First-principles data

MACE-MPA-0 (machine-learned potential) run on cubic PbTiO3 [Pm-3m, #221] finished: bulk elastic modulus = 176 GPa [experiment: PbTiO3 (P4mm): bulk modulus = 81.56 GPa]
LDA run on Be3Mn [Pm-3m, #221] finished: mean atomic volume = 8.1 Å³/atom
GGA-PBEsol run on SnTiO3, 2D slab, fixed SnHfO3 cell finished: conduction band minimum below the vacuum level = 3.45 eV
PBE+D3 run on trigonal Se finished: theoretical bandgap = 0.43 eV [experiment: band gap = 1.8 eV (grey (trigonal))]
PET-OMat-S (machine-learned potential) run on RbAu4Cd6 [P-6m2, #187] (remark: without LO-TO splitting) finished: maximum zone-center phonon frequency (no LO-TO splitting) = 121 cm-1
GGA-PBE run on GaAlNP [P3m1], +1.2% uniaxial strain along [11-20] finished: strain energy = 0.913 meV per atom, uniaxial stress σ (positive in tension) = 1.466 GPa
optB88-vdW run on ZrSi3O8 [C2, #5] finished: mean atomic volume = 15.7 Å³/atom
GGA-PBEsol run on Cd2Ta2O7 [Fd-3m, #227], under uniaxial strain of +1% in the [110] direction finished: mean atomic volume = 12.8 Å³/atom [experiment: unstrained Cd2Ta2O7 (Fd-3m): volume = 12.71 Å³/atom (diffraction)]